Simulation summary

In the lab, BiSeI (Pnma) shows a formation enthalpy of -27.2 kcal/mol (vapour pressure measurement).
Task: estimate the PBEsol+D3(BJ) result for BiSeI (P21/m) (remark: doubtful: it includes the strain energy of another functional's geometry).
Answer: formation enthalpy -0.56 eV per atom

Q: What does HSE06 hybrid DFT give for tin on the cobalt site in CoTa2 (I4/mcm, tetragonal) (sublattice concentration 1/8)?
A: The N(E) within ~0.4 eV of EF is 0.605 states/eV per atom.

Task: estimate the PET-OMat-S (machine-learned potential) result for PdAs2O6 (P-31m).
Answer: atomic volume 11.1 Å³ per atom

Task: estimate the HSE06 hybrid DFT result for cadmium on the lanthanum site in TaLaBa2O6 (R-3, rhombohedral) (sublattice concentration 1/4) (remark: doubtful).
Answer: net magnetic moment of the simulation cell (spin only) 1 μ_B

Task: estimate the r2SCAN+SOC result for TlHg (110) (Pm-3m, cubic) (13.3 Å slab).
Answer: surface energy 0.28 J m⁻²

Q: What does vdW-DF2 give for Y2TeS (11-20) (P63/mmc, hexagonal) (8.0 Å slab)?
A: The work function φ is 3.58 eV.

Q: What does r2SCAN+rVV10 give for a neutral Sn vacancy in Ca2SnS4 (Ama2) (28-atom cell, from the pure elements)?
A: The defect formation energy is 3.79 eV.

Q: What does HSE06 hybrid DFT give for lead on the tantalum site in Ta2Ti3C4 (C2/m, monoclinic) (sublattice concentration 1/6)?
A: The N(E) within ~0.4 eV of EF is 0.247 states/eV per atom.

Q: What does BEEF-vdW give for ZnZr4Hf (P4/mmm, tetragonal) (remark: doubtful: it includes the strain energy of another functional's geometry)?
A: The formation enthalpy is -0.06 eV per atom.

Q: What does revTPSS give for a neutral Mg-on-Si antisite in a sheet of MgSnSi2O6 (30-atom cell, from the pure elements) (remark: doubtful: it includes the strain energy of another functional's geometry)?
A: The defect formation energy is 5.47 eV.

Task: estimate the PBEsol+DMFT result for a neutral Hf vacancy (next to 6 N) in CrHfCN (P3m1) (48-atom cell).
Answer: largest lasting magnetic moment of any d shell in the paramagnetic regime 2.508 μ_B and highest instantaneous on-site magnetic moment of the d electrons 2.904 μ_B

Task: estimate the HSE06 hybrid DFT result for Hf2PSe (R3m).
Answer: theoretical electronic band gap 0.00 eV

Q: What does DFT (PBEsol) give for Zr5Se4 (I4/m, tetragonal)?
A: The N(E) within ~0.4 eV of EF is 0.645 states/eV per atom.

Q: What does DFT (PBEsol) give for the (11-20) surface of Ti2InN (R3m) (4.6 Å film)?
A: The surface energy is 1.99 J m⁻².

Task: estimate the r2SCAN meta-GGA result for SnPdBa (P213, cubic).
Answer: N(E) within ~0.4 eV of EF 0.347 states/eV per atom

Measurements on CuBaSeF (P4/nmm) find a band gap of 3.0 eV (298 K, bulk, undoped).
Q: What does HISS+SOC give for CuBaSeF (100) (P4/nmm, tetragonal) (8.3 Å slab)?
A: The theoretical electronic band gap is 2.90 eV.

Q: What does r2SCAN meta-GGA give for carbon on the nitrogen site in Zr2HfN (R-3m, rhombohedral) (sublattice concentration 1/7)?
A: The N(E) within ~0.4 eV of EF is 0.878 states/eV per atom.

Q: What does PET-OMat-S (machine-learned potential) give for Ce2Ni2Al3Si5 (Cm)?
A: The G_VRH is 50.73 GPa, the E_VRH is 129.8 GPa, the ω_max(Γ) of the simulation cell is 403.0 cm^-1, the mixing energy relative to CeNiAl4 and CeNiSi4 in the Cmcm structure is -41.72 meV atom⁻¹, the ν_VRH is 0.279 and the longitudinal acoustic velocity (polycrystalline average) is 5.643 km s⁻¹.

Task: estimate the r2SCAN meta-GGA result for HgKC2N2I (Cmcm, orthorhombic).
Answer: theoretical maximum bandgap in the neighbourhood of the Fermi energy 3.000 eV and theoretical gap between the highest occupied and lowest unoccupied levels 3.000 eV

Q: What does r2SCAN+rVV10 give for SnWS4 (Pmmn, orthorhombic)?
A: The N(E) within ~0.4 eV of EF is 0.314 states/eV per atom.

Q: What does MACE-MPA-0 (machine-learned potential) give for NbTi3Zr3N7 (R3m, rhombohedral)?
A: The G_VRH is 130.7 GPa, the E_VRH is 336.6 GPa, the c11 is 427.8 GPa, the c12 is 167.7 GPa, the c13 is 197.7 GPa and the c33 is 394.4 GPa.

Task: estimate the GW (G0W0@PBEsol) result for cadmium on the zinc site in PtZnSr3O6 (R-3c, rhombohedral) (sublattice concentration 1/4).
Answer: theoretical maximum bandgap in the neighbourhood of the Fermi energy 3.746 eV and theoretical gap between the highest occupied and lowest unoccupied levels 3.746 eV

Task: estimate the rMS-RPBEl result for Cr8V (100) (I4/mmm, tetragonal) (8.5 Å slab) (remark: doubtful: it includes the strain energy of another functional's geometry).
Answer: surface energy 3.81 J m⁻²

Task: estimate the HSE06 hybrid DFT result for hafnium on the zirconium site in FeB-type zirconium monogermanide (sublattice concentration 1/16) (remark: doubtful: the average over energy may be far from the value at the Fermi level itself, and can even change the other way).
Answer: N(E) within ~0.4 eV of EF 0.226 states/eV per atom

Task: estimate the DFT (PBEsol) result for PdPtHf4 (P4/mmm, tetragonal).
Answer: formation enthalpy -0.63 eV per atom

Experimentally, GaAu2Mg (P63/mmc) has a volume of 17.91 Å³/atom (297 K, diffraction).
Task: estimate the DFT (PBEsol) result for GaAu2Mg (P63/mmc, hexagonal).
Answer: atomic volume 17.9 Å³ per atom

Task: estimate the DFT-LDA result for nickel on the selenium site (3-fold site) in Bi2Se3O10 (C2/c, monoclinic) (sublattice concentration 1/6).
Answer: net magnetic moment of the simulation cell (spin only) 4 μ_B and largest local spin magnetic moment μ_spin 1.738 μ_B

Task: estimate the DFT (PBEsol) result for MgKRbH4 (100) (I4mm, tetragonal) (10.1 Å slab).
Answer: surface energy 0.37 J m⁻²

Task: estimate the r2SCAN+D3(BJ)-ATM result for Ag2S3 (Fdd2, orthorhombic).
Answer: theoretical electronic band gap 1.06 eV

In the lab, ZrSe3 (P21/m) shows a = 5.411, b = 3.749, c = 9.44 Å (on the paper's own axes).
Task: estimate the rVV10 result for zirconium triselenide (P21/m, monoclinic).
Answer: cell parameter a 5.500 Å, lattice constant b 3.804 Å and unit-cell parameter c 9.555 Å

Q: What does r2SCAN+SOC give for InIrY2 (110) (P4/mmm, tetragonal) (7.3 Å slab)?
A: The theoretical electronic band gap is 0.00 eV.

Task: estimate the DFT-LDA result for the (11-20) surface of Cs2PtF6 (P-3m1) (12.4 Å film).
Answer: surface energy 0.47 J m⁻²